{"compound": "SnPrNaO4", "space_group": "Pmc2_1, no. 26", "method": "HSE06", "remark": "4f levels left out", "calculated band gap [eV]": 4.12}
{"compound": "NbZrI4Br", "space_group": "P-1, no. 2", "method": "HSE06", "calculated least direct gap [eV]": 1.59}
{"compound": "TmS", "space_group": "Fm-3m", "method": "PBE", "volume [Å³ per atom]": 20.0}
{"compound": "Cs2KMnF6", "space_group": "I4/mmm", "method": "r2SCAN+U+rVV10", "remark": "the magnetic order is undecided", "net magnetic moment [μB per atom]": 0.40}
{"compound": "MnSbO4", "space_group": "P-1, no. 2", "method": "PBE", "largest atomic moment [μB]": 3.09, "magnetisation [T]": 0.00, "lead of parallel spins over the best other order [meV per magnetic atom]": -50}
{"compound": "K2MgSiS4", "space_group": "I-42m", "method": "HSEsol", "calculated band gap [eV]": 4.77}
{"compound": "Cs2CuHg2O4", "space_group": "P2/m", "method": "r2SCAN+rVV10", "largest atomic moment [μB]": 0.59, "magnetisation [T]": 0.00, "lead of parallel spins over the best other order [meV per magnetic atom]": -26.4}
{"compound": "Rb2AuTaS4", "space_group": "C2", "method": "r2SCAN+rVV10", "density [g/cm³]": 4.94, "cohesive energy [eV/atom]": 4.41}
{"compound": "CsYSe2O6", "space_group": "P6_3mc, no. 186", "method": "PBE", "net magnetic moment [μB per atom]": 0.00}
{"compound": "BeRe2Si3", "space_group": "C2, no. 5", "method": "r2SCAN", "calculated band gap [eV]": 0.31}
{"compound": "SnLi2Se3", "space_group": "Cc, no. 9", "experiment": "SnLi2Se3 (monoclinic): density = 4.078 g/cm³ (single crystal, calculated from X-ray cell)", "method": "r2SCAN", "density [g/cm³]": 3.97, "energy above competing phases [meV/atom]": -17, "cohesive energy [eV/atom]": 3.30}
{"compound": "Al3FeO6", "space_group": "Cm, no. 8", "method": "r2SCAN", "density [g/cm³]": 3.92, "cohesive energy [eV/atom]": 6.05}
{"compound": "CuOCN", "space_group": "R3m, no. 160", "method": "r2SCAN+rVV10", "calculated band gap [eV]": 1.36}
{"compound": "cubic perovskite potassium magnesium chloride", "experiment": "KMgCl3 (phase not stated): density = 2.2 g/cm³", "method": "r2SCAN+rVV10", "density [g/cm³]": 2.34, "energy above competing phases [meV/atom]": 24, "cohesive energy [eV/atom]": 3.60}
{"compound": "AuPd2CsSe4", "space_group": "C2/m, no. 12", "method": "HSEsol", "calculated band gap [eV]": 1.42}
{"compound": "Al3CdLa2", "space_group": "Pmm2, no. 25", "method": "r2SCAN", "volume [Å³ per atom]": 24.9}
{"compound": "LiNaS", "space_group": "P2_13, no. 198", "method": "r2SCANh", "net magnetic moment [μB per atom]": 0.00}
{"compound": "NiCo2Ta2Si", "space_group": "C2/m, no. 12", "method": "r2SCAN", "shear modulus [GPa]": 143, "Young's modulus [GPa]": 360}
{"compound": "TlPdY", "space_group": "P-62m, no. 189", "experiment": "volume = 21.67 Å³/atom (diffraction)", "method": "r2SCAN", "volume [Å³ per atom]": 22.1}
{"compound": "calcium hexafluorozirconate", "space_group": "Pmn2_1, no. 31", "method": "r2SCAN+rVV10", "density [g/cm³]": 4.35, "cohesive energy [eV/atom]": 5.89}
{"compound": "InAu2Ca2", "space_group": "C2/c, no. 15", "method": "r2SCAN", "density [g/cm³]": 8.00, "cohesive energy [eV/atom]": 3.44, "states at Fermi level [per eV per atom]": 0.49}
{"compound": "LiCrB4", "space_group": "P6/mmm", "method": "r2SCAN", "formation energy [eV per atom]": -0.29}
{"compound": "Cs2Ag2F5", "space_group": "P4/mmm", "method": "r2SCAN", "volume [Å³ per atom]": 19.7}
{"compound": "AuCsI2", "space_group": "I-42m, no. 121", "method": "r2SCAN+rVV10", "net magnetic moment [μB per atom]": 0.00}